DFT results

rhombohedral Ni₂Ru₆Sc₃Mg in No. 160 by PET-OMat-S (machine-learned potential) (remark: without LO-TO splitting) => ω_max(Γ) 315 cm⁻¹
hexagonal NiTmGe in No. 194 by HISS => calculated bandgap energy 0.00 eV
cubic CoFeBa₂O₆ in No. 225 by PBEsol+DMFT => largest local d moment surviving at long times in the paramagnet 3.301 Bohr magnetons, max. instantaneous d moment 3.522 Bohr magnetons
AuAg in Pm-3m by SCAN+rVV10 => average volume per atom 17.0 Å³ per atom
chalcopyrite AlAgS₂ by PET-OMAD-S (machine-learned potential) => average volume per atom 20.7 Å³ per atom [observed: volume 20.80 Å³/atom (diffraction)]
orthorhombic BiNa₂K in No. 59 by DFT-PBEsol => calculated bandgap energy 0.00 eV
2H-WSe₂, shear strain of +2.25% between the [11̄00] and [112̄0] directions by mTASK => reciprocal of the direction-averaged inverse hole effective mass 0.802 m₀, median of the energy distribution of optical transitions 4.768 eV [observed: WSe2 (2H (Bernal-stacked) bilayer, P63/mmc): hole mass 0.38 m_e (few layers, 2 layers, scanning SET compressibility)]
antifluorite Rb₂O, at 0.5 GPa by DFT (r2SCAN) => calculated minimum vertical band gap 2.560 eV
TlSbF8 in Amm2 by DFT-PBEsol => electron effective mass 0.37 m₀
orthorhombic SnNa₂Br₄ in No. 65 by DFT-PBEsol => incompressibility 13 GPa
cubic CuMg₂ in No. 225 by vdW-DF2 => calculated bandgap energy 0.00 eV [observed: CuMg2 (Fddd): band gap 0 eV (metallic, no gap)]
monoclinic MoP₂ in No. 12, uniaxially strained by +2.4% along [001] by DFT-PBEsol => average volume per atom 14.5 Å³ per atom
rhombohedral P₄Te₃ in No. 166 by DFT-PBEsol (remark: doubtful: it relaxed to a cell whose proportions differ from the given one's by over 8%) => incompressibility 66 GPa
CrS2 in Pa-3 by DFT (LDA) (remark: doubtful: it includes the strain energy of another functional's geometry) => formation energy -0.65 eV per atom
monoclinic SnHgLi₂S₂Te₂ in No. 5, shear strain of +1.8% between the [010] and [001] directions by DFT (r2SCAN) => elastic strain energy 0.630 meV atom⁻¹, shear component of the stress tensor 0.373 GPa
orthorhombic Mo₂C in No. 62 by DFT (r2SCAN) => calculated bandgap energy 0.00 eV [observed: MoC0.5 (alloy, β, hexagonal, P63/mmc): band gap 0 eV (a metal, no gap)]
monoclinic Zn₂Al₂Au₂Sc₃ in No. 8 by SevenNet-0 (machine-learned potential) => incompressibility 90 GPa
cubic Pd₂ScSb in No. 225 by DFT-PBEsol => density of states N(E) averaged over approximately EF ± 0.2 eV 0.344 states/eV per atom, mean carrier speed at the Fermi energy 4.726 10⁵ m/s
orthorhombic Zn₃Lu₂Si in No. 69 by DFT-PBEsol => average volume per atom 17.7 Å³ per atom
hexagonal Sc₂MgN in No. 194 by MVS => calculated bandgap energy 0.00 eV
triclinic Au₃CuNi₂Pt₆Ir₄ in No. 1 by DFT (r2SCAN) => density of states N(E) averaged over approximately EF ± 0.4 eV 1.079 states/eV per atom
triclinic Cu₂AgCo₉ in No. 2, ordered P1̄ structure with 50% unlike-atom pairs by hybrid DFT (HSE06) => density of states N(E) averaged over approximately EF ± 0.4 eV 0.289 states/eV per atom, spin polarization P close to the Fermi level -28.23 %, largest atomic spin magnetic moment 2.108 Bohr magnetons
tetragonal SnPbSe₃ in No. 127 by DFT-PBEsol => formation energy -0.21 eV per atom
triclinic SrBaH₂Br₄ in No. 1, ordered P1 structure with 50% unlike-atom pairs by DFT (LDA) (remark: doubtful: it includes the strain energy of another functional's geometry) => ΔE vs. Pm order 6.733 meV atom⁻¹
SrAg4Zn in P-6m2, +2% biaxial strain in the (0001) plane by DFT (r2SCAN) => elastic strain energy 5.226 meV atom⁻¹, mean in-plane stress σ∥ (positive = tensile) 1.805 GPa
trigonal PtGe₄ in No. 152 by SevenNet-0 (machine-learned potential) => min. optical phonon freq. at Γ (imag. as negative) 53.33 cm⁻¹
thortveitite-type Sc₂Ge₂O₇ by vdW-DF => average volume per atom 13.3 Å³ per atom
tetragonal CoIrRu₄Si₂ in No. 115 by DFT (r2SCAN) (remark: doubtful) => average volume per atom 13.3 Å³ per atom
orthorhombic Rh₂La₂SiGeN₂ in No. 74, at 7.5 GPa by DFT-PBEsol => average volume per atom 15.8 Å³ per atom
MgLa2CrO6 in R-3 by mBEEF => density of states N(E) averaged over approximately EF ± 0.2 eV 0.544 states/eV per atom, spin polarization P close to the Fermi level 100 %, largest atomic spin magnetic moment 2.090 Bohr magnetons
trigonal VTiS₂Se₂ in No. 164 by r²SCAN+rVV10 => average volume per atom 19.8 Å³ per atom
C3H5N9 in P-1, at 1.5 GPa by rVV10 => electron effective mass 2.01 m₀